Computed values

Task: estimate the DFT-HSE06 result for a (001)-oriented B-Ta2O5 surface (C2/c) (film thickness 10.7 Å).
Answer: calculated minimum direct energy gap 4.051 eV
In the lab, bulk Ta2O5 (Amm2) shows a band gap of 4.0 eV (powder, diffuse reflectance).